According to GGA-PBEsol, PtIr₂Zr (#123) (remark: without LO-TO splitting) has a top optical phonon of 207 cm-1.
According to GGA-PBEsol, PbVO₂ (#166) (remark: without LO-TO splitting) has a top optical phonon of 473 cm-1.
According to GGA-PBEsol, Cu2GeSe3 (Cc) (remark: without LO-TO splitting) has a top optical phonon of 267 cm-1.
According to r2SCAN+D3(BJ), TiSnTe₄ (#10) (at 1.5 GPa) (remark: without LO-TO splitting) has a top optical phonon of 252 cm-1.
At the GGA-PBEsol level, RuTi₃ (#63) (remark: without LO-TO splitting) shows a top optical phonon of 308 cm-1.
According to GGA-PBEsol, Al₄Cu₄Mo₃V (#107) (at 16 GPa) (remark: without LO-TO splitting) has a top optical phonon of 361 cm-1.
According to GGA-PBEsol, ZnNaKO₂ (#15) (remark: without LO-TO splitting) has a top optical phonon of 523 cm-1.
At the GGA-PBEsol level, Pt₂ZnSi₂ (#12) (remark: without LO-TO splitting) shows a top optical phonon of 447 cm-1.
According to GGA-PBEsol, K2H6PbO6 (R-3) (remark: doubtful: it relaxed to a cell whose proportions differ from the given one's by over 8%; without LO-TO splitting) has a top optical phonon of 3064 cm-1.
According to HSE, ZnIrFe₂ (#123) (remark: without LO-TO splitting) has a top optical phonon of 268 cm-1.
According to r2SCAN+D3(BJ), Bi₃SbS₃Te₃ (#6) (ε = -2.4% along [010], all other strain components zero) (remark: without LO-TO splitting) has a top optical phonon of 242 cm-1.
At the HSE level, ZnCa₂O₃ (#71) (fixed Sr₂ZnO₃ cell) (remark: without LO-TO splitting) shows a top optical phonon of 535 cm-1.
At the GGA-PBEsol level, Sc₄As₃Te (#65) (remark: without LO-TO splitting) shows a top optical phonon of 279 cm-1.
According to N12, Cu2InGaTe4 (I-42m) (+0.5% biaxial strain in the (001) plane) (remark: without LO-TO splitting) has a top optical phonon of 210 cm-1.
At the HSE level, PdTi (#129) (remark: without LO-TO splitting) shows a top optical phonon of 288 cm-1.
According to r²SCAN, Sc2SbAsO6 (R3m) (-1.6% biaxial strain in the (10-10) plane) (remark: without LO-TO splitting) has a top optical phonon of 772 cm-1.
According to r²SCAN, nickel(II) niobate (#12) (remark: without LO-TO splitting) has a top optical phonon of 853 cm-1. Experimentally, NiNb2O6 (columbite, orthorhombic, Pbcn) has a highest zone-centre phonon of 882 cm⁻¹ (powder, 300 K, micro-Raman).
According to GGA-PBEsol, Au6TeSe6 (R-3m) (remark: without LO-TO splitting) has a top optical phonon of 212 cm-1.
At the GGA-PBEsol level, wurtzite-derived beryllium silicon nitride (ε_biax = +0.8% in the (001) plane) (remark: without LO-TO splitting) shows a top optical phonon of 916 cm-1.
At the GGA-PBEsol level, Sr₂Sb₂O₂S₃ (#12) (ε_biax = -1.2% in the (001) plane) (remark: without LO-TO splitting) shows a top optical phonon of 625 cm-1.
According to r2SCAN+D3(BJ)-ATM, BaCu2TiS3Se (P1) (remark: without LO-TO splitting) has a top optical phonon of 436 cm-1.
According to HSE, platinum digermanide (#225) (remark: without LO-TO splitting) has a top optical phonon of 177 cm-1.
According to r²SCAN, CsK2RhCl6 (R-3) (at 6 GPa) (remark: without LO-TO splitting) has a top optical phonon of 329 cm-1.
According to GGA-PBEsol, IrPt2Cu (Pmmm) (remark: without LO-TO splitting) has a top optical phonon of 206 cm-1.
At the GGA-PBEsol level, Ga₄BAs₅ (#160) (-0.5% strain applied along the [11-20] axis) (remark: without LO-TO splitting) shows a top optical phonon of 616 cm-1.
According to GGA-PBEsol, TlErSe₂ (#166) (remark: without LO-TO splitting) has a top optical phonon of 150 cm-1.
At the GGA-PBEsol level, CdCaNH (#186) (remark: without LO-TO splitting) shows a top optical phonon of 1422 cm-1.
According to HSE, Pt₃SnGe₂ (#191) (remark: without LO-TO splitting) has a top optical phonon of 246 cm-1.
According to PET-MAD-S 1.6 (machine-learned potential), Tl₂H₂I₃Br (#42) (+1% biaxial strain in (001), no Poisson relaxation) (remark: without LO-TO splitting) has a top optical phonon of 1322 cm-1.
At the r²SCAN level, Au₆As₂O₆SeS (#146) (remark: without LO-TO splitting) shows a top optical phonon of 1079 cm-1.
According to GGA-PBEsol, SnRhAgS₄ (#74) (remark: without LO-TO splitting) has a top optical phonon of 378 cm-1.
According to GGA-PBEsol, MoZnN₂ (#186) (+3% biaxial strain in (10-10), no Poisson relaxation) (remark: without LO-TO splitting) has a top optical phonon of 757 cm-1.